1. Ga6C3N2 (R-3m): DFT-HSE06 energy of formation 0.17 eV per atom
2. C24H28N2O4 (C2/c), 3 GPa: rVV10 hole mass (harmonic mean over directions) 1.956 m_e
3. BaRhSeO6 (P312): MACE-MPA-0 (machine-learned potential) bulk modulus 87 GPa
4. FeV2Si2 (P4/mbm): DFT-r2SCAN calculated band gap 0.00 eV
5. ordered Cd0.25Hg0.25Zn0.5Te (Pm), -1.2% (001) biaxial strain: DFT-r2SCAN hole mass (harmonic mean over directions) 0.201 m_e, energy relative to the unstrained cell 2.346 meV/atom, mean in-plane stress, positive in tension -0.943 GPa
6. W2Ta3Ni (P4/mmm): r²SCAN-L density of states within about 0.2 eV of the Fermi level 0.942 states/eV per atom
7. Fe6InSb (P4/mmm), +2.4% (001) biaxial strain: DFT-PBEsol lattice constant a 3.830 Å, lattice constant c 7.238 Å, density 8.941 g/cm³, mean distance to the nearest neighbour 2.632 Å, shortest distance from Fe to its first shell of neighbours 2.629 Å, longest distance from Fe to its first shell of neighbours 2.708 Å
8. KInSe2 (I-42d): M06-SX calculated smallest direct gap 2.364 eV [observed: KInSe2 (C2/c): band gap 2.71 eV (film, UV/visible spectroscopy)]
9. lutetium scandate (LuScO3) (R3c): DFT-HSE06 calculated band gap 6.31 eV
10. Cu2Mn2TeO6 (C2/m): DFT-PBEsol (remark: not the ground state) net moment 0.73 μB per atom
11. C6H14N4O4Te2 (P-1): rev-vdW-DF2 calculated band gap 1.54 eV
12. NaAsF4 (Pmn2_1): DFT-PBEsol (remark: doubtful) hole mass (harmonic mean over directions) 3.417 m_e